Mo1 S1 Se1 (C2/m, #12) was studied in PBE+D3(BJ), where its formation enthalpy equals -0.9 eV/atom.
Within SevenNet-0 (machine-learned potential), NaLiTa₂O₆ (sodium lithium tantalum oxide) (R3, #146) is found to have a formation enthalpy of -2.7 eV/atom.
Within MACE-MPA-0 (machine-learned potential), SnSiO4 (C2221) is found to have a formation enthalpy of -2.2 eV/atom.
ordered Mg₀.₅Zn₀.₅Se (P3m1, #156) was studied in PET-OMAD-S (machine-learned potential), where its formation enthalpy equals -0.9 eV/atom.
intermetallic SrAlGa₃ (I4̄m2, #119) was studied in PET-OMat-S (machine-learned potential), where its formation enthalpy equals -0.4 eV/atom.
Ti2Ag (I4/mmm) was studied in GGA-PBE, where its formation enthalpy equals -0.1 eV/atom. In the lab, Ti2Ag (I4/mmm) shows a formation enthalpy of -6.901 kJ/mol, or -0.02384 eV/atom (powder, direct synthesis calorimetry).
Within r²SCAN, H4MnO2Br2 (C2/m) (remark: not the ground state) is found to have a formation enthalpy of -1.2 eV/atom.
Within MS2, Nb1 Pt2 S1 Se7 Ta1 (Pm, #6) (remark: doubtful: it includes the strain energy of another functional's geometry) is found to have a formation enthalpy of -0.5 eV/atom.
Ag1 Bi1 Br1 Cs1 I5 K1 (Imm2, #44) was studied in PET-OMAD-S (machine-learned potential), where its formation enthalpy equals -1.0 eV/atom.
A 2D slab of ordered In₀.₅Ga₀.₅Se (Cm, #8) (1L) was studied in PBE+D3 (remark: doubtful: it includes the strain energy of another functional's geometry), where its formation enthalpy equals -0.5 eV/atom.
Within SevenNet-l3i5 (machine-learned potential), ScGaO₃ (scandium gallium oxide) (R3̄, #148) is found to have a formation enthalpy of -2.6 eV/atom.
InTe (indium telluride) (P6̄m2, #187) was studied in PBE+D3(BJ), where its formation enthalpy equals -0.3 eV/atom. When InTe (I4/mcm) is measured, the formation enthalpy is -17.2 kcal/mol (298 K).
Within GGA-PBEsol, Na2Li2ScNbN4 (Pm) is found to have a formation enthalpy of -0.9 eV/atom.
BaS₂ (barium sulfide) (Cmmm, #65) was studied in GGA-PBE, where its formation enthalpy equals -1.4 eV/atom.
ordered GeSe₁.₅S₀.₅ (Cm, #8) was studied in PBE+D3(BJ), where its formation enthalpy equals -0.2 eV/atom.
Y₂HfO₅ (yttrium hafnium oxide) (Cmcm, #63) was studied in GGA-PBE, where its formation enthalpy equals -3.5 eV/atom.